LDA+U gives a 2D form of CdSnBr6 (lattice fixed to that of ZnSnBr6) a hole mass (harmonic mean over directions) of 0.918 m_e. GGA-PBEsol predicts that SnPb3Se2Te2 [C2/m] has a volume of 30 Å³ per atom. GGA-PBE gives PtInTl [F-43m] a volume of 24 Å³ per atom. GGA-PBE predicts that Bi2Se3O10 [C2/c] (-2.4% biaxial strain in the (001) plane) has a longest distance from Bi to its first shell of neighbours of 2.295 Å and a strain normal to the (001) plane of 0.845 %. GGA-PBEsol gives Nb7CrN8 [P-3m1] a calculated band gap of 0.0 eV. GGA-PBE gives W2TaMoP4 [P-6m2] a density of states within about 0.4 eV of the Fermi level of 0.404 states/eV per atom. GGA-PBE gives TiGeO4 [Cmmm] (lattice fixed to that of SnGeO4) a lowest optical phonon at the zone centre (negative if imaginary) of -168.6 cm⁻¹. GGA-PBEsol predicts that BaNi2P2 [I4/mmm] has a density of states within about 0.2 eV of the Fermi level of 0.715 states/eV per atom. PET-MAD-S 1.6 (machine-learned potential) gives In4S3Se3 [R32] (-2.4% biaxial strain in the (10-10) plane) a volume of 23 Å³ per atom. GGA-PBE predicts that BaYbPBr [R3m] (uniaxial strain ε = -3.6% along [0001]) has a mean transverse strain of 0.932 %. GGA-PBE predicts that a 2D form of Cu2Sb2Se5 (+1% in-plane biaxial strain) has a work function of 5.0 eV. LAK gives cadmoselite (CdSe) a volume of 30 Å³ per atom. Experiment gives CdSe (P63mc) a volume of 28.05 Å³/atom (diffraction). GGA-PBE predicts that CoPt [P4/mmm] (lattice fixed to that of PdPt) has a net moment of 1.2 μB per atom. As measured, unstrained CoPt (P4/mmm) has a net moment of 1.2 μB/atom. GGA-PBEsol predicts that ZrPtSi [Pnma] (remark: without LO-TO splitting) has a top optical phonon of 384 cm⁻¹. r²SCAN predicts that CoNi3Si4 [R3] (+2% strain along [0001], no Poisson relaxation) has a density of states within about 0.2 eV of the Fermi level of 0.255 states/eV per atom, an energy relative to the unstrained cell of 4.472 meV/atom and a uniaxial stress, positive in tension of 6.389 GPa. rev-vdW-DF2 gives Sb [P63/mmc] a volume of 29 Å³ per atom. Experiment gives Sb (P63/mmc) a volume of 25.11 Å³/atom (diffraction). PET-OMAD-S+D3(BJ) (machine-learned potential) predicts that Pb2AlNbO6 [P4/mmm] (biaxially strained by +0.5% in the (001) plane) has a volume of 12 Å³ per atom. LDA gives antifluorite Li2S [Fm-3m] a calculated smallest direct gap of 4.021 eV. PET-OMat-S (machine-learned potential) predicts that Sc2LuAlO6 [P-6m2] has a volume of 12 Å³ per atom. GGA-PBE gives AsTe [Fm-3m] an energy of formation of 0.1 eV per atom. GGA-PBEsol predicts that Be2RuPt [P4/mmm] (at 2 GPa) (remark: without LO-TO splitting) has a top optical phonon of 510 cm⁻¹. r²SCAN gives Sr3ZrHf2O9 [P4/mmm] (biaxially strained by -0.75% in the (110) plane) a lattice constant a of 4.116 Å, a lattice constant c of 12.27 Å, a density of 6.831 g/cm³, a mean distance to the nearest neighbour of 2.217 Å, a shortest distance from Sr to its first shell of neighbours of 2.892 Å and a longest distance from Sr to its first shell of neighbours of 2.929 Å. GGA-PBEsol gives weberite-type Y3TaO7 [C2221] (uniaxial strain ε = +2% along [010]) a hole mass (harmonic mean over directions) of 1.797 m_e, an energy relative to the unstrained cell of 3.755 meV/atom and a uniaxial stress, positive in tension of 4.802 GPa. GGA-PBEsol predicts that HfNbAs4 [Cm] has an energy of formation of -0.6 eV per atom.